First-principles data

Crystal; Space group; Method; Atomic volume [Å³ per atom]; lab value
MgMnRh14; P4/mmm; r2SCAN; 13.8; -
zinc pyroarsenate (Zn2As2O7); C2/m; r2SCAN; 11.9; Zn2As2O7 (C2/c): volume 12.13 Å³/atom (240 K, diffraction)
Br3 Mn1 Tl1; Pnma; r²SCAN+U+rVV10; 28.3; -
Ag1 F6 Li1 Pu1; P-31c; r²SCAN+U; 14.9; -
Al1 Ba3 Sn3; C2/m; r2SCAN; 36.0; -
C17H14ClNO5; P-1; r²SCAN+rVV10; 10.1; -
La2Au5Zn3; Ibam; r2SCAN; 20.9; -
As2 La1 Zn2; P-3m1; r2SCAN; 22.0; -
T2-V5SiB2; -; r2SCAN; 11.1; volume 11.38 Å³/atom (diffraction)
Br1 Cl1 N2 Sr4; R-3m; r2SCAN; 23.8; -
Sr2Pt2Bi3; C2/m; r²SCAN+rVV10; 27.0; -
Co3 Pd1 Pt12; P4/mmm; r2SCAN; 14.7; -